According to HSE, monoclinic ordered Al0.25In0.125Ga0.625As0.875Sb0.125 (#6) has a computed band gap of 0.42 eV.
At the HSE level, monoclinic MgCd5Te6 (#8) shows a computed band gap of 1.77 eV.
At the r²SCAN level, tetragonal BeZn3Se4 (100) (#121) (film thickness 13.8 Å) shows a computed band gap of 1.36 eV.
According to HSE, tetragonal ordered Sn0.5Ge0.5C (#115) has a computed band gap of 2.01 eV.
At the r2SCAN+rVV10 level, hexagonal HfO (#189) shows a computed band gap of 0.00 eV.
Experimentally, NbNO (P21/c) has a band gap of 2.1 eV (film). According to HSE, tetragonal NbNO (#109) has a computed band gap of 2.10 eV.
According to HSE, trigonal Mg2PbS3 (11-20) (#164) (film thickness 5.7 Å) has a computed band gap of 0.87 eV.
At the HISS level, hexagonal Zr2Fe3Si (10-10) (#194) (film thickness 12.8 Å) shows a computed band gap of 0.00 eV.
According to HISS, tetragonal MgPt2In (#139) has a computed band gap of 0.00 eV.
According to SG4, monoclinic RuOsTe4 (110) (#10) (film thickness 9.6 Å) has a computed band gap of 0.16 eV.
According to optB88-vdW, a (001)-oriented film of SrIr4Ga2Ge4 (~9 Å thick, indexed on the ordered crystal's axes) has a computed band gap of 0.00 eV.
According to r²SCAN, orthorhombic ordered Hf0.5Ti0.5NiSi (100) (#31) (film thickness 3.7 Å) has a computed band gap of 0.00 eV.
Experiment gives bulk CeRuSi3 (I4mm) a band gap of 0 eV (a metal, no gap). At the r²SCAN level, tetragonal CeRuSi3 (100) (#107) (film thickness 8.3 Å) shows a computed band gap of 0.00 eV.
At the optPBE-vdW level, cubic CoAl12 (001) (#204) (film thickness 3.7 Å) shows a computed band gap of 0.00 eV.
According to PBEsol+DMFT, tetragonal ordered Hf0.5Ti0.5In0.5Al0.5 (#139) has a computed band gap of 0.00 eV.
According to HSE06@PBE, orthorhombic ordered CsAg2Br0.5Cl2.5 (#38) has a computed band gap of 3.58 eV.